First-principles data

1. perovskite scandium chromite, (001) facet, thickness t = 5.0 Å: HISS (remark: not the ground state) electron affinity (EA) 2.83 eV
2. trigonal BaCo2F6 (space group P-31m), (11-20) facet, thickness t = 8.0 Å: r²SCAN+rVV10 electron affinity (EA) 3.60 eV
3. tetragonal In2SbBi (space group I-42d), (110) facet, thickness t = 9.4 Å: DFT-r2SCAN electron affinity (EA) 3.85 eV
4. orthorhombic strontium metasilicate (SrSiO3) (space group Pna21), (010) facet, thickness t = 16.9 Å: DFT-HSE06 electron affinity (EA) 1.17 eV
5. BiSbTe3 (space group Pmn21), sheet, 1 layer: rVV10 electron affinity (EA) 4.36 eV
6. ecandrewsite (zinc metatitanate), (10-11) facet, thickness t = 16.7 Å: HISS electron affinity (EA) 2.98 eV
7. rhombohedral strontium dithionate (SrS2O6) (space group R3), freestanding sheet, 1 monolayer: r²SCAN+D3(BJ) electron affinity (EA) 1.87 eV
8. ordered In0.25Ga0.75Se, freestanding sheet: DFT-PBEsol (remark: doubtful) electron affinity (EA) 4.08 eV
9. Ti2VSn2S10 (space group C2/m), sheet, 2 layers: DFT-r2SCAN electron affinity (EA) 6.24 eV
10. YCuO3 (space group Pbcm), (010) surface, 18.2 Å film: DFT-PBEsol electron affinity (EA) 4.95 eV
11. Pb3SeTe2 (space group Pmmn), (100) surface, 4.5 Å film: HSE03 electron affinity (EA) 3.36 eV
12. Zn2Ge3O8 (space group C2/m), (100) surface, 4.8 Å film: DFT (LDA) electron affinity (EA) 3.88 eV
13. cubic cesium tetrahydridoborate (CsBH4) (space group F-43m), (001) facet, thickness t = 14.4 Å: DFT (LDA) electron affinity (EA) 1.36 eV
14. monoclinic dilead trioxide (Pb2O3) (space group P21/c), (001) facet, thickness t = 3.6 Å: DFT (LDA) electron affinity (EA) 4.96 eV
15. NbS2Br2, sheet: DFT-r2SCAN electron affinity (EA) 4.02 eV
16. monoclinic Sc2BiSbTe6 (space group Pm), freestanding sheet, 1 monolayer: DFT (LDA) (remark: doubtful) electron affinity (EA) 4.85 eV
17. monoclinic CaIrO4 (space group P21/c), (010) facet, thickness t = 10.3 Å: DFT-r2SCAN electron affinity (EA) 4.97 eV
18. monoclinic Cs2BaCd2O4 (space group C2/m), (010) facet, thickness t = 7.9 Å: DFT (LDA) electron affinity (EA) 1.89 eV
19. tetragonal Cs2MnF2Cl4 (space group I4/mmm), (100) facet, thickness t = 10.3 Å: DFT-HSE06 electron affinity (EA) 5.67 eV
20. trigonal Hf2ZrSiC4 (space group P3m1), (11-20) facet, thickness t = 8.7 Å: DFT-PBEsol electron affinity (EA) 2.72 eV
21. trigonal SrCoAsO6 (space group P312), (11-20) facet, thickness t = 9.7 Å: DFT-PBEsol electron affinity (EA) 6.63 eV
22. monoclinic strontium selenite (SrSeO3) (space group P21/m), (001) facet, thickness t = 6.2 Å: WC electron affinity (EA) 0.50 eV
23. monoclinic ordered In0.5Ga0.5P (space group Cm), (010) facet, thickness t = 6.0 Å: PBEsol+D3(BJ) electron affinity (EA) 4.73 eV
24. tetragonal NaTaN2 (space group I-42d), (110) facet, thickness t = 11.3 Å: DFT-PBEsol electron affinity (EA) 2.87 eV
25. rock-salt radium oxide, (110) facet, thickness t = 22.1 Å: DFT-HSE06 electron affinity (EA) 1.02 eV
26. tetragonal Ca2B2SiO7 (space group P-421m), (100) facet, thickness t = 10.6 Å: optB88-vdW electron affinity (EA) 1.70 eV
27. gamma-indium(II) selenide (space group R3m), freestanding sheet, 3 monolayers: r²SCAN+D3(BJ) electron affinity (EA) 4.50 eV [experiment: InSe (layered, R3m): electron affinity 4.45 eV (few layers)]
28. orthorhombic ordered Mg0.2Zn0.8O (space group Immm), (010) facet, thickness t = 6.4 Å: DFT-r2SCAN electron affinity (EA) 3.38 eV [experiment: Mg0.2Zn0.8O (P63mc): electron affinity 3.7 eV (film, UPS and UV-vis Tauc gap)]
29. orthorhombic NaLiTe (space group Pnma), (010) facet, thickness t = 6.8 Å: DFT-PBEsol electron affinity (EA) 2.75 eV
30. orthorhombic ordered AgCl0.5Br0.5 (space group Fmm2), (100) facet, thickness t = 11.2 Å: DFT-HSE06 electron affinity (EA) 3.95 eV
31. tetragonal BaAgBi (space group P4/nmm), (100) facet, thickness t = 10.0 Å: DFT-HSE06 electron affinity (EA) 2.80 eV
32. orthorhombic CsAuTe (space group Pmma), (001) facet, thickness t = 14.5 Å: PBEsol+D3(BJ) electron affinity (EA) 1.79 eV